Simulation summary

compound & space group & case & measured & functional & remark & result \\
\hline
NaBa$_{2}$WO$_{4}$N & #99 & - & - & r2SCAN & - & density 6.58 g/cm³; energy above competing phases 40 meV/atom; cohesive energy 5.57 eV/atom \\
T2-MgAl2C2 & P-3m1 & - & - & r2SCANh & - & net moment 0.0 μB per atom \\
MoO(SO4) & P4/n & - & - & HSE06 & - & theoretical band gap 1.8 eV \\
Co$_{3}$Mn$_{7}$O$_{11}$ & #6 & - & - & r2SCAN+U & - & energy of formation -1.7 eV per atom \\
Hf3As4 & I-43d & (321) surface & - & r2SCAN & - & surface energy 0.9 J/m² \\
Be$_{2}$VN$_{3}$ & #36 & - & - & at 0 K, r2SCAN & - & largest clamped Pockels coefficient r 4.87 pm/V; largest clamped n³r over the permittivity along the field 5.62 pm/V; clamped n³r in the best direction 103.7 pm/V \\
AlB2 & P6/mmm & spin-orbit: if heavy & - & r2SCAN & - & logarithmic mean energy of the phonons that couple in r2SCAN, with any correction for spin-orbit coupling 47.4 meV; London penetration depth without defects in r2SCAN, with any correction for spin-orbit coupling 26 nm; coherence length without defects in r2SCAN, with any correction for spin-orbit coupling 535 nm; spread of the superconducting gap over the Fermi surface in r2SCAN, with any correction for spin-orbit coupling 98 %; product of λ and the phonons' mean square energy in r2SCAN, with any correction for spin-orbit coupling 1621 meV² \\
Re$_{3}$CoIr & #63 & - & - & HSE06 & - & theoretical band gap 0.0 eV \\
Ag2HgSnSe2S2 & C2 & - & - & r2SCAN & - & electron-phonon coupling λ with 0.1 holes per atom in r2SCAN 0.46; logarithmic mean energy of the phonons that couple with 0.1 holes per atom in r2SCAN 6.4 meV; superconducting temperature by anisotropic theory with 0.1 holes per atom in r2SCAN 0.6 K; superconducting temperature with 0.1 holes per atom in r2SCAN 0.5 K \\
CsRbCdSiSe4 & Pca21 & temperature: 300 & - & r2SCAN+rVV10 & - & mean lattice thermal conductivity with one isotope of each element at 300 K by the Boltzmann equation in r2SCAN 0.34 W/(m K); share of the heat-carrying phonons' scattering that is by four-phonon collisions at 300 K by the Boltzmann equation in r2SCAN 15.3 %; free path beyond which half of the heat is carried at 300 K by the Boltzmann equation in r2SCAN 11.5 nm \\
calcium indate & #227 & - & - & Boltzmann equation in r2SCAN & - & share of the lattice thermal conductivity that is tunnelling between modes at 300 K by the Boltzmann equation in r2SCAN 3.94 %; ratio of the best direction's lattice thermal conductivity to the worst's at 300 K by the Boltzmann equation in r2SCAN 1.00; lattice thermal conductivity in its worst direction at 300 K by the Boltzmann equation in r2SCAN 14.71 W/(m K); mean width of the phonons, as a share of their frequency, in r2SCAN at 300 K 1.6 %; mean lattice thermal conductivity at 300 K by the Boltzmann equation in r2SCAN 14.71 W/(m K) \\
GdAuO3 & Pnma & - & - & r2SCAN & - & net moment 0.0 μB per atom \\
Ba$_{3}$Ge & #63 & - & - & r2SCAN+rVV10 & - & volume 46 Å³ per atom \\
Cu$_{2}$Pt$_{4}$SiB$_{2}$S$_{10}$ & #17 & (101) surface & - & r2SCAN & may be polar & surface energy 0.8 J/m² \\
In$_{3}$SbSe$_{2}$ & #139 & - & - & Ziman's formula (on r2SCAN's electron-phonon coupling, with PBEsol's spin-orbit correction) & - & rise of the phonon-limited resistivity with temperature at 300 K in r2SCAN, with any correction for spin-orbit coupling 0.343 % per K \\
Si$_{2}$As & #148 & - & - & HSE06+D3 & - & theoretical least direct gap 0.16 eV; density 3.60 g/cm³; energy above competing phases 211 meV/atom \\
lead metaniobate & #162 & - & PbNb2O6 (R3m): volume = 13.62 Å³/atom (diffraction) & r2SCAN & - & volume 14 Å³ per atom \\
Cd$_{3}$SeS$_{2}$ & #43 & - & - & r2SCAN+rVV10 & without LO-TO splitting & top optical phonon 294 cm⁻¹ \\
FeTiTe & F-43m & - & - & r2SCAN+rVV10 & - & net moment 0.0 μB per atom \\
Mg15Ti2O14NF4 & P2/m & - & - & r2SCAN & - & shear modulus 104 GPa; Young's modulus 252 GPa \\
LaCu$_{2}$O$_{4}$ & #46 & - & - & r2SCAN+U & - & net moment 0.0 μB per atom \\
CsLaS2 & R-3m & - & - & r2SCAN+rVV10 & - & volume 32 Å³ per atom \\
RhMoO$_{4}$ & #65 & - & - & r2SCAN+U, with independent particles & - & film's extinction coefficient k at 365 nm 1.30; film's refractive index n at 365 nm 2.61 \\
Cu$_{9}$Al$_{3}$Ge & #111 & - & - & r2SCAN & - & energy of formation -0.1 eV per atom \\
Lu3Se4 & C2/m & - & - & r2SCAN+rVV10 & - & energy of formation -2.1 eV per atom \\
CaGeN$_{2}$ & #19 & - & - & r2SCAN & - & density 4.48 g/cm³ \\
tetrafluorophosphorane & #63 & - & - & HSE06 & - & theoretical band gap 10.0 eV \\
chalcopyrite magnesium germanium phosphide & - & - & - & r2SCAN & - & net moment 0.0 μB per atom \\
SnGeSeS & P21/m & wavelength: 670, thickness: 2500, diameter: 30, bias: 5, gap: HSE06, bands: semilocal, shift: 0.36 & - & AMSET (on r2SCAN's bands) & with an input set by hand & mobility of electrons in the photodiode 145.5 cm²/(V s); mobility of holes in the photodiode 95.1 cm²/(V s) \\
CaNiGa$_{3}$ & #221 & (210) surface, spin-restricted & - & r2SCAN & perhaps lowered by a distortion & surface energy 0.7 J/m² \\
V$_{2}$Ni$_{2}$Ga$_{2}$Ge$_{7}$ & #44 & - & - & HSE06 & - & energy of formation -0.1 eV per atom \\
K$_{2}$HgGeTe$_{4}$ & #121 & - & - & r2SCAN & - & density 5.26 g/cm³; energy above competing phases -10 meV/atom; cohesive energy 2.53 eV/atom \\